With hybrid DFT (HSE06), we obtain for TlSe-type InGaTe2 a calculated E_gap of 0.0 eV. Calculations on TiNb2Co2NiSi3(201) surface (#14) (without spin polarization) with DFT (r2SCAN) yield a surface energy σ of 2.7 J m-2. Calculations on a neutral missing N atom in Hf2CN (#166) (N-rich regime) with DFT (r2SCAN) yield a formation enthalpy of 3.6 eV. With hybrid DFT (HSE06), we obtain for Sr7CrTa4V4O24 (#35) a maximum on-site magnetic moment of 3.01 μB, a J_s of 0.00 T and a ferromagnetic stabilization energy relative to the lowest competing magnetic order of -28 meV per magnetic atom. Calculations on RhSn10Ge4SbO32 (#1) with hybrid DFT (HSE06) yield a calculated minimum vertical gap between the valence and conduction bands of 1.99 eV, a calculated energy gap including spin-orbit interaction of 1.95 eV, a crystal density of 6.85 g cm⁻³ and a signed distance to the hull of all other phases (positive above) of 31 meV/atom. With DFT (r2SCAN), we obtain for Ni5Ga2C (#35) a calculated E_gap of 0.0 eV. With DFT (r2SCAN), we obtain for GdHf3Ti7TaO24 (#6) a heat of formation of -3.5 eV per atom. Calculations on B1 BeO(331) surface with DFT (r2SCAN) yield a surface energy σ of 0.3 J m-2. Calculations on Cu2SiSe3 (#9) with r2SCANh yield a cell volume per atom of 21 Å³/atom. With DFT (r2SCAN), we obtain for Al2Se3 (#44) an elastic shear modulus of 21 GPa and an elastic modulus of 53 GPa. Calculations on Ba16Hf8S35 (#1) with hybrid DFT (HSE06) yield a calculated E_gap of 0.1 eV. Calculations on Ni(NO3)2 (#2) with r2SCAN+U+rVV10 yield a crystal density of 3.03 g cm⁻³ and a signed distance to the hull of all other phases (positive above) of 38 meV/atom. With hybrid DFT (HSE06), we obtain for NaInTe2 (I4/mcm) a heat of formation of -0.7 eV per atom. Calculations on Hg2Ta2O7 (#152) with DFT (r2SCAN) yield a net magnetization of 0.0 μB per atom. Calculations on Hf25Pd3Ge12 (#162) with DFT (r2SCAN) yield a B_0 of 141 GPa. With hybrid DFT (HSE06), we obtain for Ag2Au4Ga3Al3O12 (#7) a heat of formation of -1.4 eV per atom. Calculations on WBS4(001) surface (#4) (against: water) with r2SCAN+rVV10 yield an ionization potential (semilocal DFT) of 5.68 eV and a CBM depth below vacuum (semi-local functional) of 3.61 eV. Calculations on the (001) surface of CrNb2SiO10 (P-4) with HSE06, as a correction to r2SCAN+rVV10 yield a HSE06 ionization potential of 9.50 eV and a HSE06 electron affinity of the most stable surface of 7.45 eV. With DFT (r2SCAN), we obtain for Mo2AuN(0001) surface (#166) a work function Φ of 4.8 eV. With DFT (r2SCAN), we obtain for LiVO(P2O7) (#14) a heat of formation of -2.4 eV per atom. With DFT (r2SCAN), we obtain for the (001) surface of Mg2Cr8Ir4Pd9Ag (P4/mmm) a CO2 adsorption energy ΔE_ads in the molecular state from r2SCAN of -0.18 eV. With DFT (r2SCAN), we obtain for Ti2GaGe3(102) surface (#51) a work function Φ of 4.7 eV. Calculations on Hf9C6As4 (#164) with DFT (r2SCAN) yield a crystal density of 11.49 g cm⁻³, a signed distance to the hull of all other phases (positive above) of 68 meV/atom, an E_coh per atom of 7.02 eV per atom and a density of states at the Fermi energy of 0.36 per eV per atom. With DFT (r2SCAN), we obtain for pseudobrookite Ga2TiO5(011) surface an ionization energy of 7.1 eV. With DFT (r2SCAN), we obtain for Sc2Ni12Ge7 (P-6) an elastic shear modulus of 54 GPa and an elastic modulus of 146 GPa. With DFT (r2SCAN), we obtain for Al17O24(AsO4) (#146) a calculated E_gap of 1.4 eV. Calculations on pyrite IrO2 with DFT (r2SCAN) yield a B_0 of 321 GPa. Calculations on Li16Zn8Al16Se37S2(1-11) surface (#1) with r2SCAN+rVV10 yield a surface energy σ of 0.7 J m-2. With DFT (r2SCAN), we obtain for Ag2NiAlO4 (P2/m) (remark: the magnetic order is undecided) a net magnetization of 0.1 μB per atom. Calculations on LiIr (#187) with DFT (r2SCAN) yield a cell volume per atom of 13 Å³/atom. When it is measured, the volume is 13.36 Å³/atom (diffraction). Calculations on NdOBr (P4/nmm) with r2SCAN+rVV10 yield a B_0 of 51 GPa. Calculations on Er3CoI3(10-2) surface (#11) (without spin polarization) with r2SCAN+rVV10 yield a surface energy σ of 0.3 J m-2.